{"formula": "Zr2Ag", "sg": "I4/mmm", "xc": "PET-MAD (a learned potential that was trained on r2SCAN), at its own relaxed structure and not DFT's", "E_form [eV/atom]": -0.10}
{"formula": "CeRhAs", "sg": "Pnma", "xc": "r²SCAN", "a [Å]": 7.688, "b-axis lattice constant [Å]": 4.431, "lattice parameter c [Å]": 7.137, "experiment": "a = 7.535, b = 4.308, c = 7.365 Å (diffraction, on the paper's own axes)"}
{"formula": "ZnSb2O6", "sg": "P42/mnm", "xc": "rev-vdW-DF2", "a [Å]": 4.718, "lattice parameter c [Å]": 9.403, "experiment": "a = 4.67, c = 9.24 Å (ordoñezite)"}
{"formula": "C15b ZrNi5", "xc": "r2SCAN+rVV10", "longitudinal sound velocity [km s⁻¹]": 6.20, "shear wave velocity [km s⁻¹]": 3.39, "Debye characteristic temperature [K]": 489, "experiment": "Debye temperature = 485 K (AuBe5 type)"}
{"formula": "olivine-type beryllium aluminum oxide", "case": "on the r2SCAN structure", "xc": "DD-RSH-CAM", "calculated smallest valence-to-conduction band separation at the same k-point [eV]": 10.41, "experiment": "band gap = 9.0 eV (single crystal, 300 K, estimate from VUV reflection and luminescence excitation spectra)"}
{"formula": "L12 LuPd3", "xc": "r²SCAN", "volume [Å^3/atom]": 16.7, "experiment": "volume = 16.35 Å³/atom (diffraction)"}
{"formula": "Fe2P-type Pt2Ge", "sg": "P-62m", "xc": "r2SCAN+D4", "E_form [eV/atom]": -0.37}
{"formula": "half-Heusler zirconium nickel tin", "sg": "F-43m", "xc": "r2SCAN+rVV10", "shear modulus (isotropic average) [GPa]": 83.0, "polycrystalline Young's modulus E [GPa]": 207, "ν_iso": 0.246, "elastic constant C11 [GPa]": 264, "elastic constant C12 [GPa]": 71.3, "elastic constant C13 [GPa]": 71.3, "experiment": "shear modulus = 85 GPa (half-Heusler, isotropic polycrystal, printed as c44, RUS), Young's modulus = 214 GPa (half-Heusler, polycrystal, PECS sintered, RUS), Poisson's ratio = 0.249 (half-Heusler, polycrystal, hot-pressed)"}
{"formula": "ruthenium diselenide", "sg": "Pa-3", "xc": "LDA", "E_form [eV/atom]": -0.51, "experiment": "formation enthalpy = -175.3 kJ/mol (298.15 K, weighted average of second- and third-law evaluations, selenium vapour pressure)"}
{"formula": "chrome carbide", "sg": "Pnma", "xc": "B3LYP", "Cr spin magnetic moment ms [μB]": 2.29, "C spin magnetic moment ms [μB]": 0.18}
{"formula": "barium manganese arsenide", "sg": "I4/mmm", "xc": "revTPSS", "Mn spin magnetic moment ms [μB]": 3.45, "experiment": "ordered moment = 3.9 μB (ThCr2Si2 type, for Mn)"}
{"formula": "LiMgVO4", "sg": "Cmcm", "xc": "r2SCAN0", "calculated VBM–CBM gap [eV]": 6.32, "experiment": "band gap = 3.43 eV (powder, UV-Vis diffuse reflectance)"}
{"formula": "rock-salt barium telluride", "sg": "Fm-3m", "case": "on the r2SCAN+rVV10 structure", "xc": "r2SCAN0", "calculated VBM–CBM gap [eV]": 3.17}
{"formula": "tetraberyllium boride", "sg": "P4/nmm", "xc": "HSEsol", "shear modulus (isotropic average) [GPa]": 163, "polycrystalline Young's modulus E [GPa]": 355, "ν_iso": 0.0872, "elastic constant C11 [GPa]": 393, "elastic constant C12 [GPa]": -13.7, "elastic constant C13 [GPa]": 50.3, "experiment": "shear modulus = 135 GPa (ceramic, contains BeO and BeB2 impurities, some porosity), Poisson's ratio = 0.094 (ceramic, 1.5% voids)"}
{"formula": "ScAu2", "sg": "I4/mmm", "xc": "PBEsol", "E_form [eV/atom]": -0.85, "experiment": "formation enthalpy = -0.8644 eV/atom (high-temperature direct synthesis calorimetry)"}
{"formula": "Nb5Ge3", "sg": "I4/mcm", "xc": "vdW-DF-cx", "magnetization M [μB per atom]": 0.00}
{"formula": "rhombohedral BFO", "xc": "PBE0", "B0 [GPa]": 97, "experiment": "bulk modulus = 100 GPa (powder, synchrotron XRD in a diamond anvil cell at room temperature)"}
{"formula": "Ni3Ti-type TiPd3", "xc": "rVV10", "a [Å]": 5.591, "lattice parameter c [Å]": 9.135, "experiment": "a = 5.49 Å (hP16)"}
{"formula": "pyrite-type nickel disulfide", "sg": "Pa-3", "xc": "r²SCAN", "B0 [GPa]": 94, "experiment": "bulk modulus = 109 GPa (vaesite, linear P-V fit to 4 GPa, static compression)"}
{"formula": "Na2ZnGe2S6", "sg": "Cc", "case": "on the r2SCAN structure", "xc": "PBE0", "calculated VBM–CBM gap [eV]": 4.20, "experiment": "band gap = 3.25 eV"}
{"formula": "rock-salt lithium hydride", "xc": "r²SCAN", "E_form [eV/atom]": -0.47, "experiment": "formation enthalpy = -91 kJ/mol (300 K, NIST-JANAF thermochemical tables)"}
{"formula": "magnesium sulphide", "sg": "F-43m", "xc": "HSE06+D3", "E_form [eV/atom]": -1.60, "experiment": "MgS (Fm-3m): formation enthalpy = -347 kJ/mol (298 K)"}
{"formula": "SmAlO3", "sg": "Pnma", "xc": "r2SCAN0", "E_form [eV/atom]": -3.70, "experiment": "formation enthalpy = -1790 kJ/mol (perovskite, 298 K)"}
{"formula": "Fe3Al2Si4", "sg": "Cmcm", "xc": "r2SCAN+rVV10", "volume [Å^3/atom]": 12.1, "experiment": "volume = 12.81 Å³/atom (293 K, diffraction)"}